Calculated properties

- S2 Zr1 in P2_1/c: PET-OMat-S (machine-learned potential) lowest optical phonon frequency at Γ (imaginary shown as negative) 58.89 cm-1
- Ag1 Fe4 In1 O8 in F-43m: PBEsol (remark: not the ground state) volume per atom 11.5 A^3/atom
- C5 Cr4 Ta1 in R-3m, spins alternating (11-20) planes: PBEsol DOS near E_F (about ±0.4 eV) 0.826 states/eV per atom
- alpha-quartz SiO2: Vashishta (force field) lowest optical phonon frequency at Γ (imaginary shown as negative) 114.2 cm-1
- Co1 Si1 V1 in F-43m: r2SCAN volume per atom 13.0 A^3/atom [lab value: Co1 Si1 V1 (Pnma): volume = 12.23 Å³/atom (293 K, diffraction)]
- Ba2 Cs1 I2 P1 in P-6m2: LDA single-crystal elastic constant C33 49.53 GPa, single-crystal elastic constant C44 16.36 GPa, VRH Poisson's ratio 0.295, polycrystalline longitudinal sound velocity 2.978 km s⁻¹, S-wave velocity of the polycrystalline material 1.606 km s⁻¹, Debye temperature from elastic constants 155.4 K
- Au2Na in Fd-3m: PBE DOS near E_F (about ±0.2 eV) 0.244 states/eV per atom
- Al1 Ga1 In2 O6 in P-6m2, -0.75% biaxial strain in the (0001) plane: PBEsol lattice constant a 3.264 angstrom, lattice parameter c 12.04 angstrom, density ρ 6.310 g/cm3, average nearest-neighbor distance 1.961 angstrom, minimum distance from Al to its nearest neighbors 1.882 angstrom, first-shell Al bond distance (max.) 1.885 angstrom
- β-MoTe2, -0.5% uniaxial strain along [010]: r2SCAN+D3(BJ) DOS near E_F (about ±0.4 eV) 0.300 states/eV per atom, energy relative to the unstrained structure 0.131 meV/atom, uniaxial tensile stress (negative in compression) -0.376 GPa
- Fe1 Li3 N2 in Ibam, +1% uniaxial strain along [010], other dimensions held: PET-OMat-S (machine-learned potential) energy relative to the unstrained structure 0.607 meV/atom, uniaxial tensile stress (negative in compression) 2.138 GPa
- Ag1 Al3 Cu2 in P2/m: LDA volume per atom 13.8 A^3/atom
- Ca3 Ga1 in Fm-3m: LDA volume per atom 28.3 A^3/atom
- Mg2SnGeO6 in R3: SevenNet-0 (machine-learned potential) bulk modulus K 149 GPa
- C6 Mo1 Nb1 Ru4 in P-6m2, +1.5% uniaxial strain along [0001]: PBE DOS near E_F (about ±0.4 eV) 0.528 states/eV per atom
- Pb1 S1 Se1 Sn1 in R3m, +1.6% biaxial strain in the (0001) plane, other dimensions held: LAK (remark: doubtful: it relaxed to a cell whose proportions differ from the given one's by over 8%) calculated minimum direct band gap 1.270 eV
- NbN in P63mc: PBE DOS near E_F (about ±0.2 eV) 0.298 states/eV per atom, Fermi velocity averaged over the Fermi surface 3.185 10⁵ m/s, E − E_rocksalt 207.8 meV/atom